Crystal & Space group & Case & experimental value & Method & Remark & Result \\
\hline
Ag$_2$TiCl$_6$ & R$\bar{3}$ & - & - & PET-MAD-S 1.6+D3(BJ) (machine-learned potential) & - & elastic constant C44 9.40 GPa; Poisson's ratio (Hill average) 0.327; longitudinal speed of sound in a polycrystal 3.029 km/s; transverse speed of sound in a polycrystal 1.536 km/s; elastic Debye temperature 180.9 K \\
TaPt$_6$Sn & P4/mmm & - & - & PET-MAD-S 1.6 (machine-learned potential) & - & elastic constant C44 64.32 GPa; Poisson's ratio (Hill average) 0.332; longitudinal speed of sound in a polycrystal 3.776 km/s; transverse speed of sound in a polycrystal 1.893 km/s; elastic Debye temperature 250.5 K \\
BaAu$_3$Ni$_2$ & P6/mmm & - & - & r2SCAN & - & elastic constant C44 55.76 GPa; Poisson's ratio (Hill average) 0.333; longitudinal speed of sound in a polycrystal 3.634 km/s; transverse speed of sound in a polycrystal 1.817 km/s; elastic Debye temperature 227.2 K \\
CrFe$_3$ & Pm$\bar{3}$n & - & - & r2SCAN & doubtful & elastic constant C44 74.30 GPa; largest spin moment on one atom 2.810 μB; Poisson's ratio (Hill average) 0.203; longitudinal speed of sound in a polycrystal 6.110 km/s; transverse speed of sound in a polycrystal 3.730 km/s; elastic Debye temperature 533.4 K \\
ScAgZnAl & F$\bar{4}$3m & - & - & HSE06 & - & elastic constant C44 60.71 GPa; Poisson's ratio (Hill average) 0.321; longitudinal speed of sound in a polycrystal 4.912 km/s; transverse speed of sound in a polycrystal 2.522 km/s; elastic Debye temperature 325.8 K \\
BaHTeI & P6$_3$mc & - & - & SevenNet-0 (machine-learned potential) & - & elastic constant C44 5.08 GPa; Poisson's ratio (Hill average) 0.345 \\
Au$_4$SrAs$_2$ & R$\bar{3}$m & - & - & PET-MAD-S 1.6 (machine-learned potential) & - & elastic constant C44 7.13 GPa; Poisson's ratio (Hill average) 0.429; longitudinal speed of sound in a polycrystal 2.722 km/s; transverse speed of sound in a polycrystal 0.960 km/s; elastic Debye temperature 117.5 K \\
PbGeS$_2$ & P4/mmm & - & - & r2SCAN & - & elastic constant C44 24.91 GPa; Poisson's ratio (Hill average) 0.245; longitudinal speed of sound in a polycrystal 4.315 km/s; transverse speed of sound in a polycrystal 2.507 km/s; elastic Debye temperature 288.9 K \\
TaMnGa & I4mm & - & - & MACE-MPA-0 (machine-learned potential) & doubtful: it relaxed to a cell whose proportions differ from the given one's by over 8% & elastic constant C44 70.18 GPa; Poisson's ratio (Hill average) 0.342; longitudinal speed of sound in a polycrystal 3.997 km/s; transverse speed of sound in a polycrystal 1.957 km/s; elastic Debye temperature 268.8 K \\
MoAu$_3$ & I4/mmm & - & - & SevenNet-0 (machine-learned potential) & - & elastic constant C44 20.31 GPa; Poisson's ratio (Hill average) 0.461; longitudinal speed of sound in a polycrystal 3.363 km/s; transverse speed of sound in a polycrystal 0.903 km/s; elastic Debye temperature 118.5 K \\
MgGeZn$_4$O$_6$ & P3 & - & - & SevenNet-l3i5 (machine-learned potential) & - & elastic constant C44 28.39 GPa; Poisson's ratio (Hill average) 0.357; longitudinal speed of sound in a polycrystal 5.268 km/s; transverse speed of sound in a polycrystal 2.482 km/s; elastic Debye temperature 351.9 K \\
ZrTiCoIn & P4mm & - & - & PET-OMat-S (machine-learned potential) & - & elastic constant C44 15.31 GPa; Poisson's ratio (Hill average) 0.395; longitudinal speed of sound in a polycrystal 4.491 km/s; transverse speed of sound in a polycrystal 1.868 km/s; elastic Debye temperature 241.3 K \\
HgTe & P6422 & - & HgTe (F-43m): Poisson's ratio = 0.344 (isotropic average of measured elastic constants), longitudinal speed of sound = 2.76 km/s (298 K), Debye temperature = 141.5 K & Stillinger-Weber (force field) & - & elastic constant C44 4.89 GPa; Poisson's ratio (Hill average) 0.440; longitudinal speed of sound in a polycrystal 2.662 km/s; transverse speed of sound in a polycrystal 0.874 km/s; elastic Debye temperature 93.97 K \\
Ti$_4$C$_2$TeSe & P$\bar{6}$m2 & on the lattice of Zr4C2TeSe & - & PBEsol & - & elastic constant C44 43.09 GPa; Poisson's ratio (Hill average) 0.125; longitudinal speed of sound in a polycrystal 4.869 km/s; transverse speed of sound in a polycrystal 3.188 km/s; elastic Debye temperature 406.1 K \\
Co$_2$WSi$_3$ & P$\bar{4}$m2 & - & - & PET-OMat-S (machine-learned potential) & - & elastic constant C44 82.98 GPa; Poisson's ratio (Hill average) 0.315; longitudinal speed of sound in a polycrystal 6.304 km/s; transverse speed of sound in a polycrystal 3.275 km/s; elastic Debye temperature 456.4 K \\
LuCuO2 & R-3m & - & - & SevenNet-l3i5 (machine-learned potential) & - & elastic constant C44 12.17 GPa; Poisson's ratio (Hill average) 0.371 \\